Computed values

VMoN2(11-20) surface (space group #187), 6.9 Å thin film | DFT-r2SCAN | specific surface energy: 2.6 J m⁻²
Mg3Ni20B6 (space group #225), cobalt-for-nickel substitution (Co_Ni) (14-fold site), 1 of 20 replaced | DFT-PBEsol | total spin magnetic moment of the cell: 1.611 μB | maximum spin magnetic moment on a single atom: 1.056 μB
Ti4C3N (space group R-3m), (11-20) surface, 4.6 Å film | DFT-PBE | mean nearest-neighbour distance: 2.104 angstrom | geometric slab thickness excluding atomic radii: 3.114 angstrom | minimum nearest-neighbour distance: 2.053 angstrom
Bi2InGaO6 (space group R3), Cd substituting for Bi (3-fold site), 1 in 6 | RPBE+D3 (remark: doubtful: it includes the strain energy of another functional's geometry) | substitutional energy: 0.3 eV
C14 ZrAl2 (space group P63/mmc) | SCAN | density of states N(E) averaged over approximately EF ± 0.4 eV: 0.326 states/eV per atom
Ti2CTe2 (space group I4/mmm), sheet, 2 layers | rev-vdW-DF2 | mean nearest-neighbour distance: 2.378 angstrom | geometric thickness (center to center of the outermost atoms): 10.46 angstrom | average layer-to-layer distance: 6.536 angstrom
CdZn3Se4 (space group Pmm2), under +1.2% of biaxial strain in the (100) plane ({110} on the underlying cubic axes) | DFT-PBE | lattice parameter a: 4.076 angstrom | cell length b: 8.386 angstrom | lattice constant c: 5.931 angstrom
MoRh(11-20) surface (space group #187), 6.9 Å thin film | DFT-PBEsol | specific surface energy: 3.1 J m⁻²
ZrSeTe (space group #156), 2D form, 2-layer | PBE+D3(BJ) | cleaving energy: 0.5 J m⁻²
FeCoPd (space group #107), neutral iron on the palladium site (Fe_Pd), 27-atom supercell | DFT-PBE | mean outward relaxation of the nearest neighbours around the defect: -0.035 angstrom | largest displacement of a host atom: 0.081 angstrom
Si2GeSn (space group #8) | DFT-PBEsol | enthalpy of formation: 0.1 eV/atom
MgHfB4 (space group #47) | DFT-r2SCAN | lattice parameter a: 3.119 angstrom | cell length b: 3.475 angstrom | lattice constant c: 5.367 angstrom
Mg6SnZnO8 (space group C2/m) | DFT-PBE | calculated largest spacing between adjacent energy levels near the Fermi level: 1.840 eV | calculated gap between the highest occupied and lowest unoccupied levels: 1.840 eV
α-Ge3N4, oxygen-for-nitrogen substitution (O_N) (site 3 of 4), 1 of 16 replaced | r2SCAN+rVV10 (remark: doubtful) | total spin magnetic moment of the cell: 0.384 μB | maximum spin magnetic moment on a single atom: 0.038 μB
WMoSeTe3 (space group #156), neutral tellurium-site vacancy (V_Te) (site 1 of 3), 24-atom supercell | rev-vdW-DF2 | calculated gap between the highest occupied and lowest unoccupied levels: 0.175 eV
TiSiN2O (space group #9) | MACE-MPA-0 (machine-learned potential) | lowest optical phonon frequency at Γ (imaginary shown as negative): 102.2 cm⁻¹
NbSSe (space group #160) | PBE+D3(BJ) | lattice parameter a: 3.357 angstrom | lattice constant c: 18.09 angstrom | ρ_calc: 5.756 g/cm^3 | mean nearest-neighbour distance: 2.504 angstrom | average layer-to-layer distance: 6.029 angstrom
HgSbS3 (space group #2), 2D form, 2-layer | HSE06@PBE | ionisation energy: 6.7 eV
Th2SiGeO8 (space group #119) | DFT-r2SCAN | bulk elastic modulus: 172 GPa
Y2CH2 (space group #164) | SCAN | density of states N(E) averaged over approximately EF ± 0.4 eV: 0.098 states/eV per atom
SnS2(110) surface (space group #205), 4.5 Å thin film | DFT-HSE06 (remark: doubtful: the cells may differ in a second way, such as a distortion that only some of them made, so their differences needn't come from the stated change) | calculated bandgap energy: 2.5 eV [experiment: bulk SnS2 (P-3m1): band gap 2.28 eV (single crystal, XPS and inverse photoemission)]
HfSn2S4Se2 (space group #156), neutral selenium-site vacancy (V_Se) (next to 3 Hf), 36-atom supercell, referenced to the pure elements | PET-OMat-S (machine-learned potential) (remark: doubtful: it includes the strain energy of another functional's geometry) | energy of formation: 3.1 eV
PtSi, slab cut parallel to the (100) plane, thickness: approx. 11 Å | DFT-PBEsol | work function: 5.0 eV
Ag2CuSb(010) surface (space group #31), 10.3 Å thin film | PBE+D3(BJ) | density of states N(E) averaged over approximately EF ± 0.2 eV: 0.289 states/eV per atom